Computed values

MS1 gives wolframite-type MgMoO4 in P2/c (remark: doubtful: it includes the strain energy of another functional's geometry) a formation energy of -2.4 eV/atom. In the lab, MgMoO4 (monoclinic, C2/m) shows a formation enthalpy of -1400.4 kJ/mol (298 K).
r2SCAN gives MgYAuGa in F-43m, no. 216 (uniaxial [110] strain of +2%) a density of 7.692 g/cm³, a mean distance to the nearest neighbour of 2.956 Å, a shortest distance from Y to its first shell of neighbours of 2.974 Å, a longest distance from Y to its first shell of neighbours of 3.000 Å and a mean transverse strain of -0.599 %.
PBEsol gives Sc4InB2S in P-6m2, no. 187 a formation energy of -0.7 eV/atom.
HSE06 predicts that LaFe2Ge2 in I4/mmm, no. 139 (uniaxial [100] strain of -0.8%) has a density of states within about 0.2 eV of the Fermi level of 0.318 states/eV per atom, an energy relative to the unstrained cell of 0.769 meV/atom and a uniaxial stress, positive in tension of -1.825 GPa.
HSE06 gives Ti2RuSi2 in Immm, no. 71 ((001) biaxial strain, ε = -0.8%) a density of states within about 0.2 eV of the Fermi level of 0.471 states/eV per atom, an energy relative to the unstrained cell of 2.617 meV/atom and a mean in-plane stress, positive in tension of -3.894 GPa.
HSE06 gives Ge4SSeTe2 in R3m, no. 160 ((0001) biaxial strain, ε = -0.5%) a theoretical smallest direct gap of 1.030 eV.
PBEsol predicts that PtNi2Al in I-4m2, no. 119 has a density of states within about 0.2 eV of the Fermi level of 1.204 states/eV per atom, a mean Fermi velocity of 2.144 10⁵ m/s, a spin polarisation near the Fermi level of -23.74 %, a shear modulus (Hill average) of 77.29 GPa, a Young's modulus (Hill average) of 207.2 GPa and an elastic constant C11 of 282.9 GPa.
vdW-DF2 gives KGaGeS4 in I-4, no. 82 a lowest optical phonon at the zone centre (negative if imaginary) of 72.77 cm⁻¹.
r2SCAN gives InAl3As4 in P-43m, no. 215 (uniaxial [001] strain of -1.6%) a density of 4.286 g/cm³, a mean distance to the nearest neighbour of 2.482 Å, a shortest distance from Al to its first shell of neighbours of 2.464 Å, a longest distance from Al to its first shell of neighbours of 2.465 Å and a mean transverse strain of 0.542 %.
HSE06+D3(BJ) gives 3R-tungsten diselenide ((0001) biaxial strain, ε = +0.5%) a volume of 19 Å³/atom. Experimentally, unstrained WSe2 (P63/mmc) has a volume of 20.15 Å³/atom (diffraction).
PET-OMAD-S (machine-learned potential) predicts that TiRh2Pd in P4/mmm has a bulk modulus of 228 GPa.
HSE06 predicts that Na2HgSiS3Se in Cm, no. 8 (in the unit cell of Ag2HgSiS3Se) has a theoretical band gap of 2.2 eV.
r²SCAN+SOC gives Cu10InSn in C2/m, no. 12 a volume of 13 Å³/atom.
r²SCAN+D3(BJ)-ATM gives Ba2CuO2F in R-3m, no. 166 ((0001) biaxial strain, ε∥ = +2%, ε⊥ = 0) a lowest optical phonon at the zone centre (negative if imaginary) of 48.31 cm⁻¹, a mean electronic relative permittivity of 3.445, a long-wavelength refractive index (mean over directions) of 1.856 and a birefringence (extraordinary less ordinary index) of -0.130.
mBEEF predicts that La2SnSe in P4/mmm has a volume of 32 Å³/atom.
optB88-vdW gives NaLiAu2Pb2Te4 in P2, no. 3 a formation energy of -0.5 eV/atom.